Al₃NPSb (#156), ε_[11-20] = +1.5%, uniaxial | PBEsol | cell volume per atom: 19.0 Å³ per atom
CoPdSi₂ (#4), +1% biaxial strain parallel to (100) | r²SCAN | cell volume per atom: 12.3 Å³ per atom
wurtzite CuI, ε_[0001] = -0.8%, uniaxial | PBE | cell volume per atom: 28.0 Å³ per atom [expt.: unstrained CuI (P63mc): volume = 28.51 Å³/atom (diffraction)]
Ge2ZrHfO6 (Pmm2) | r²SCAN | cell volume per atom: 13.9 Å³ per atom
W₂MoO₉ (#164), +1.5% biaxial strain parallel to (0001) | PET-MAD-S 1.6 (machine-learned potential) | cell volume per atom: 13.8 Å³ per atom
Mo₃CrN₄ (#164), ε_[1-100] = +1.6%, uniaxial | MACE-MPA-0 (machine-learned potential) | cell volume per atom: 9.7 Å³ per atom
CdZn₂S₃ (#119) | Stillinger-Weber (force field) | cell volume per atom: 21.3 Å³ per atom
CoVSi₂ (#4) | MACE-MPA-0 (machine-learned potential) | cell volume per atom: 12.0 Å³ per atom
AuSn₈Sb (#21), +1.5% biaxial strain parallel to (100) | PET-OMAD-S (machine-learned potential) | cell volume per atom: 26.9 Å³ per atom
Ag6GeCrS8 (Pm) | PET-OMat-S (machine-learned potential) | cell volume per atom: 22.5 Å³ per atom
BaIn4Ge3 (P4/mmm) | PBE | cell volume per atom: 27.8 Å³ per atom
Fe₃CoNi (#42), -2.4% biaxial strain parallel to (100) | PET-OMat-S (machine-learned potential) | cell volume per atom: 11.3 Å³ per atom
MgScGaO4 (R3m), +1.5% biaxial strain in the (0001) plane | r²SCAN | cell volume per atom: 11.5 Å³ per atom
NiCoPd (#107) | PBE | cell volume per atom: 12.5 Å³ per atom
CoAl (R-3m), -2% biaxial strain in the (0001) plane | MACE-MPA-0 (machine-learned potential) | cell volume per atom: 11.8 Å³ per atom
MgCo2O4 (Pmmn) | PBE | cell volume per atom: 9.8 Å³ per atom
orthorhombic W₂C, -1.6% biaxial strain parallel to (001) | PBE | cell volume per atom: 12.4 Å³ per atom
WPtSi (Amm2) | PBE | cell volume per atom: 15.0 Å³ per atom
Mg4SeTe3 (P3m1), -1% biaxial strain in the (0001) plane | SevenNet-l3i5 (machine-learned potential) | cell volume per atom: 32.1 Å³ per atom
CsAu₃AsCl (#156) | PBE | cell volume per atom: 33.3 Å³ per atom
ScInN₂ (#166) | PBE | cell volume per atom: 12.2 Å³ per atom
CaMgFeH₆ (#216) | PBE | cell volume per atom: 8.5 Å³ per atom
HfMoCN (#6) | PBEsol | cell volume per atom: 11.7 Å³ per atom
CoCuSi₂ (#26), -1% biaxial strain parallel to (001) | MACE-MPA-0 (machine-learned potential) | cell volume per atom: 12.2 Å³ per atom
AlGaN₂ (#123), ε_[110] = +0.5%, uniaxial | PBE+D3 | cell volume per atom: 9.0 Å³ per atom
Re₂NiSn (#40) | PET-OMat-S (machine-learned potential) | cell volume per atom: 15.5 Å³ per atom
GePbO₂ (#99), at 3 GPa | SevenNet-0 (machine-learned potential) | cell volume per atom: 16.5 Å³ per atom
CoCu3 (Cmmm), +3% biaxial strain in the (001) plane | PBEsol | cell volume per atom: 11.5 Å³ per atom
Na₂BaSi₄ (#46) | PET-OMat-S (machine-learned potential) | cell volume per atom: 26.8 Å³ per atom [expt.: volume = 26.21 Å³/atom (296 K, diffraction)]
MgAl₂S₂Se₂ (#109), +3.6% biaxial strain parallel to (001) | PET-OMAD-S (machine-learned potential) | cell volume per atom: 20.7 Å³ per atom
AgCuPtSn (#216) | MACE-MPA-0 (machine-learned potential) | cell volume per atom: 16.9 Å³ per atom
rock-salt VH | r²SCAN | cell volume per atom: 7.6 Å³ per atom